[PBEsol] BaCuSbSe3 (P21/m, No. 11): volume = 26.4 Å³ per atom
[SevenNet-l3i5 (machine-learned potential)] Ga3Al2N4As (R3m, No. 160) (remark: doubtful: it relaxed to a cell whose proportions differ from the given one's by over 8%): elastic constant C44 = 30.69 GPa, Poisson's ratio (Hill average) = 0.319, longitudinal speed of sound in a polycrystal = 5.984 km/s, transverse speed of sound in a polycrystal = 3.088 km/s, elastic Debye temperature = 440.5 K
[HSE06] BaAu (R-3m): computed band gap = 0.00 eV
[HSE06] Ag2CuSbSe4 (I-4): computed band gap = 0.54 eV
[r2SCAN+SOC] TaN (P-62m, No. 189), at 8 GPa: volume = 11.1 Å³ per atom; vs lab value: TaN (P-62m) at ambient pressure: volume 11.34 Å³/atom (diffraction)
[LDA] CsAg3Br4 (Pm-3m): volume = 27.4 Å³ per atom
[PBEsol] Sc2OSeF2 (R-3m, No. 166): lowest optical phonon at the zone centre (negative if imaginary) = 83.50 cm⁻¹, mean electronic relative permittivity = 6.645, long-wavelength refractive index (mean over directions) = 2.578, birefringence (extraordinary less ordinary index) = -0.130
[r2SCAN+rVV10] rhombohedral graphite (C) (R-3m), at 1 GPa: lattice constant a = 2.455 Å, lattice constant c = 9.749 Å, density = 2.351 g/cm³, mean distance to the nearest neighbour = 1.418 Å, shortest distance from C to its first shell of neighbours = 1.418 Å, longest distance from C to its first shell of neighbours = 1.418 Å; vs lab value: C (graphite β, rhombohedral, R-3m) at ambient pressure: a = 2.461, c = 10.064 Å (298 K); C (phase not stated) at ambient pressure: density 2250 kg/m³ (293 K, not diamond)
[PET-OMAD-S (machine-learned potential)] Cs2MgI2Cl2 (I4/mmm, No. 139): volume = 35.7 Å³ per atom
[PET-OMAD-S+D3(BJ) (machine-learned potential)] Cd2Al2Se3Te2 (P-3m1, No. 164): elastic constant C44 = 14.68 GPa, Poisson's ratio (Hill average) = 0.315
[PBEsol] Mg2BeHgZn2Te3S3 (P1, No. 1): formation energy = -0.67 eV per atom
[MACE-MPA-0 (machine-learned potential)] Hf2Rh (I4/mcm, No. 140): shear modulus (Hill average) = 30.67 GPa, Young's modulus (Hill average) = 85.45 GPa, elastic constant C11 = 211.0 GPa, elastic constant C12 = 153.0 GPa, elastic constant C13 = 79.42 GPa, elastic constant C33 = 179.5 GPa
[HSE06] ScNbGa (P4/nmm, No. 129) (remark: without LO-TO splitting): highest zone-center phonon = 270 cm⁻¹
[r2SCAN] CuAlSTe (Cc, No. 9): static dielectric constant = 9.5
[HSE06] L12 Pd3Au (Pm-3m, No. 221) (remark: doubtful: it includes the strain energy of another functional's geometry): formation energy = -0.08 eV per atom
[PBEsol] BeHgZnS3 (Imm2) (remark: without LO-TO splitting): highest zone-center phonon = 538 cm⁻¹
[HSE06] Sc2TiTe4 (Cmmm): volume = 27.8 Å³ per atom
[r2SCAN+D3(BJ)] La5C (R-3m): lattice constant a = 3.700 Å, lattice constant c = 48.40 Å, density = 6.134 g/cm³, mean distance to the nearest neighbour = 3.096 Å
[rVV10] HfMoS3Te (P3m1, No. 156), +0.8% biaxial strain in the (0001) plane (remark: without LO-TO splitting): highest zone-center phonon = 366 cm⁻¹
[MS1] Sc2HfZrN2O4 (C2, No. 5): computed smallest direct gap = 3.041 eV
[r2SCAN] LaCuAl (Imm2, No. 44): volume = 21.9 Å³ per atom
[r2SCAN] W4C2SiGe (P-6m2, No. 187), on the lattice of Ta4C2SiGe: mean distance to the nearest neighbour = 2.299 Å, mean distance from the W site to its 3 nearest neighbours = 2.173 Å
[PBEsol] In2PdNi (P4/mmm), +2.25% shear strain between [001] and [100]: density of states within about 0.2 eV of the Fermi level = 0.401 states/eV per atom, mean Fermi velocity = 7.844 10⁵ m/s, energy relative to the unstrained cell = 1.536 meV/atom, shear stress = 1.385 GPa
[PBEsol] MgInAlTe4 (I-4), -2% uniaxial strain along [100]: static dielectric constant = 11.3
[PET-MAD-S 1.6 (machine-learned potential)] Sn7Si3C4 (R3m, No. 160) (remark: without LO-TO splitting): highest zone-center phonon = 1065 cm⁻¹
[rev-vdW-DF2] ZrNbSi2As2 (P4mm, No. 99): formation energy = -0.68 eV per atom
[HSE06] AgLaO2 (P63/mmc): density = 7.139 g/cm³, mean distance to the nearest neighbour = 2.481 Å, lattice constant a = 3.677 Å, lattice constant c = 11.07 Å, mean distance from the Ag site to its 6 nearest neighbours = 2.661 Å
[MS0] LaAu2Sn2 (I4/mmm, No. 139): formation energy = -0.73 eV per atom
[r2SCAN+D3(BJ)-ATM] Rb2CdF4 (I4/mmm, No. 139): hole mass (harmonic mean over directions) = 0.992 m_e
[RPA@r2SCAN] SrMg2O3 (Immm, No. 71): formation energy = -2.99 eV per atom
[r2SCAN+D3(BJ)-ATM] BaCaOsO6 (P3, No. 143) (remark: doubtful: it includes the strain energy of another functional's geometry): formation energy = -2.08 eV per atom
[PBEsol] MgTaPt2 (Pmm2): lowest optical phonon at the zone centre (negative if imaginary) = 59.55 cm⁻¹, electron-phonon coupling constant λ = 0.583, electrons' mean free path at 300 K = 5.747 nm